PET-OMat-S+D3(BJ) (machine-learned potential) predicts that InGa3As4 (Cm) (-0.8% biaxial strain in the (100) plane) has a V/N of 24.0 Å³ per atom.
PW91 gives TiWO5 (I4mm) a V/N of 17.7 Å³ per atom.
DFT-PBE predicts that RuH3 (No. 167) (P = 4 GPa) has a V/N of 6.2 Å³ per atom.
DFT-PBEsol predicts that TiTaAl2 (P4/mmm) has a V/N of 16.1 Å³ per atom.
DFT-PBEsol gives perovskite YGaO3 (Pnma) a V/N of 10.9 Å³ per atom.
DFT-PBEsol gives PbCdSe2 (No. 166) a V/N of 25.3 Å³ per atom.
MACE-MPA-0+D3(BJ) (machine-learned potential) gives 4H-ZnS (No. 186) (initially P63mc, polymorph 2) a V/N of 19.5 Å³ per atom. Experiment gives ZnS (P63mc) a volume of 19.81 Å³/atom (4-layer polytype, diffraction).
PET-OMAD-S (machine-learned potential) gives Y2Sc2GaN5 (No. 160) a V/N of 12.0 Å³ per atom.